formula & space group & experiment & functional & result \\
\hline
CsRbGeF$_{6}$ & P3m1, #156 & - & PBEsol, at 300 K with vibrations & finite-temperature volume V at 300 K (DFT-PBEsol, vibrations included) 17.99 Å^3/atom \\
BaHgSe2 & Pnma & BaHgSe2 (Pmc21): band gap = 1.56 eV (optical diffuse reflectance spectroscopy) & r²SCAN+rVV10 & calculated minimum direct band gap 2.06 eV \\
LiLuMo$_{2}$O$_{8}$ & I$\bar{4}$, #82 & LiLuMo2O8 (scheelite-type, I41/a): band gap = 3.58 eV & HSE & calculated minimum direct band gap 4.44 eV \\
LiPd$_{2}$Cu & Fm$\bar{3}$m, #225 & - & r²SCAN & magnetization M 0.00 Bohr magnetons per atom \\